Calculated properties

Within PBEsol, tetragonal TiGe2TaO6 [P4/mmm] (on the lattice of AlGe2TaO6) is found to have a DOS within ~0.2 eV of E_F of 0.338 states/eV per atom. orthorhombic GaAlAs2 [Ima2] was studied in PET-MAD-S 1.6 (machine-learned potential), where its atomic volume equals 22.9 Å3/atom. Within SevenNet-0 (machine-learned potential), tetragonal SrZn2Ge2 [I4/mmm] is found to have an atomic volume of 21.1 Å3/atom. tetragonal BaO2 [I4/mmm] was studied in GLLB-SC (remark: doubtful), where its hole effective mass m_h* harmonically averaged over directions equals 3.325 m_0. trigonal In6As5N [P31m] (+1.2% biaxial strain in the (0001) plane) was studied in PET-OMat-S+D3(BJ) (machine-learned potential), where its atomic volume equals 26.4 Å3/atom. orthorhombic Ag2InAl3 [Fmm2] was studied in PBEsol, where its calculated density equals 6.210 g/cm^3, its average nearest-neighbor distance ⟨d_NN⟩ equals 2.725 Å, its lattice constant b equals 9.213 Å and its mean distance between the silver site and the 10 closest atoms equals 2.764 Å. orthorhombic Al4P3N [Amm2] was studied in PBE (remark: doubtful), where its Debye temperature (elastic) equals 550.5 K. Within PBE+U, CsB2VO6 [Pmn21] is found to have a lattice parameter a of 7.401 Å, a lattice constant b of 4.534 Å and a cell parameter along the c axis of 9.342 Å. Y2GeMoS8 [I-4m2] (-2% biaxial strain in the (001) plane) was studied in PBEsol, where its E(ε) − E(0) equals 6.334 meV per atom and its average in-plane stress (tensile positive) equals -2.153 GPa. hexagonal Hg [P6/mmm] (+0.8% uniaxial strain along [0001]) was studied in r²SCAN+D3(BJ), where its average electron speed at the Fermi level equals 10.08 10⁵ m/s. orthorhombic PbSrTi2O6 [Pmm2] was studied in SevenNet-0 (machine-learned potential), where its atomic volume equals 14.0 Å3/atom. CsYCdSe3 [Cmcm] (+2% biaxial strain in the (010) plane) was studied in PBE, where its distance from cadmium to the furthest atom in its first coordination sphere equals 2.711 Å and its strain perpendicular to the (010) plane equals -1.182 %. Within GFN1-xTB (tight binding), h-BN [P63/mmc] (+0.5% uniaxial strain along [1-100]) is found to have an E(ε) − E(0) of 0.543 meV per atom and a uniaxial stress (tension positive) of 3.833 GPa. Measurements on unstrained CuInSe2 (I-42d) find a volume of 24.29 Å³/atom (diffraction). chalcopyrite CuInSe2 (+0.5% biaxial strain in the (110) plane) was studied in PBE, where its atomic volume equals 25.6 Å3/atom. Within PBEsol, hexagonal Pd2TeSe [P-6m2] is found to have a DOS within ~0.4 eV of E_F of 0.755 states/eV per atom. Within PBEsol, Cr3Si [Pm-3n] is found to have a DOS within ~0.2 eV of E_F of 0.666 states/eV per atom. Within PBEsol, trigonal Cd3STe2 [P3m1] is found to have an elastic stiffness constant C44 of 12.37 GPa, a Poisson's ratio (Hill) of 0.355, an aggregate compressional wave velocity V_P of 3.416 km/s, a transverse wave speed c_T in a polycrystalline solid of 1.618 km/s and a Debye temperature (elastic) of 172.7 K. InAlP2 [P-4m2] (+0.8% biaxial strain in the (001) plane) was studied in r2SCAN (remark: without LO-TO splitting), where its maximum zone-center phonon frequency (no LO-TO splitting) equals 408 cm-1. rhombohedral LiBiSn2O6 [R3] was studied in RPBE, where its calculated direct gap E_g,dir equals 2.855 eV. Within vdW-DF-cx, trigonal VSSe [P3m1] is found to have a calculated band-gap energy of 0.00 eV. A two-dimensional crystal of Mo2SSe3 was studied in PBEsol, where its calculated band-gap energy equals 1.59 eV. orthorhombic HfTi3V2N6 [Pmm2] was studied in PBEsol, where its atomic volume equals 9.4 Å3/atom. trigonal PtSnWTe6 [P3m1] was studied in rev-vdW-DF2, where its calculated density equals 8.470 g/cm^3, its average nearest-neighbor distance ⟨d_NN⟩ equals 2.821 Å, its lattice parameter a equals 3.959 Å, its cell parameter along the c axis equals 18.25 Å and its mean distance between the tellurium site and the 3 closest atoms equals 2.826 Å. η-AuSn4 [Ccce] was studied in WC (remark: doubtful), where its DOS within ~0.2 eV of E_F equals 0.481 states/eV per atom.